Calculated properties

Calculations on BeSiAs2 [Pna21, No. 33] with r2SCAN+rVV10 yield a volume of 18.8 Å³/atom.
With r²SCAN, we obtain for the (015) face of HfNb2B4 [Immm, No. 71] a work function of 4.42 eV.
Calculations on GdTaO4 [P2/c] with r²SCAN yield a magnetic moment of 0.00 μB/atom. When GdTaO4 (C2/c) is measured, the saturation moment per atom is 1.147 μB (powder, saturating magnetisation at 2 K and 9 T).
Calculations on the (101) surface of IrZn4 [I4/m] with r²SCAN yield a work function of 4.15 eV.
With r²SCAN, we obtain for Y15FeGe16O56 [Cm, No. 8] a volume of 11.0 Å³/atom.
Calculations on SrCaMgSi2O7 [P21, No. 4] with r²SCAN yield a formation energy of -3.23 eV/atom.
Calculations on interstitial Cu in Ag2CdSnSe2S2 [C2] with the study of a defect (r2SCAN+rVV10, against HSE06's band edges) yield a defect's formation energy in mid-gap, under the growth that favours it of 0.94 eV and an interstitial's formation energy in mid-gap, from its element of 0.52 eV.
Calculations on interstitial C in La8Ge5Bi [I-4] with r²SCAN yield a binding energy of one added C atom of -0.75 eV, a volume that one added C atom takes up of 18.9 Å³ and a change of the cell's net moment with one C atom added of 0.92 μB.
Calculations on Li16Tl15Zn16PtS32 [P1] with r2SCANh yield a density of 5.39 g/cm³ and an energy above competing phases of 66 meV/atom.
With HSE06, we obtain for CsCr5S8 [C2/m] a calculated least direct gap of 2.07 eV.
Calculations on zincblende magnesium selenide [F-43m, No. 216] (start: r²SCAN) with G0W0 from r2SCAN yield a least direct gap by G0W0 from r2SCAN of 4.64 eV and an excess of the least direct gap over the band gap by G0W0 from r2SCAN of 0.00 eV. When MgSe (F-43m) is measured, the band gap is 4.05 eV (zinc blende, 300 K).
With band alignment in G0W0 (on r2SCAN's bands), we obtain for the (001) face of Li2CaTiO4 [I-42m, No. 121] an ionisation energy by G0W0 at the most stable face of 6.58 eV and an electron affinity by G0W0 at the most stable face of -0.69 eV.